orthorhombic N<sub>2</sub>SiZn [Pna2<sub>1</sub>, No. 33]
functional: r2SCANh
lattice constant a: 5.226 Å
lattice constant b: 6.247 Å
lattice constant c: 5.010 Å
measured: a = 5.246, b = 6.28, c = 5.022 Å (powder XRD, on the paper's own axes)

Cs<sub>2</sub>Ge<sub>3</sub>Te<sub>8</sub>Zn [P2<sub>1</sub>2<sub>1</sub>2<sub>1</sub>, No. 19]
functional: PBE+D3
lattice constant a: 8.128 Å
lattice constant b: 12.923 Å
lattice constant c: 18.721 Å
measured: a = 8.134, b = 13.114, c = 18.826 Å (293 K, diffraction, on the paper's own axes)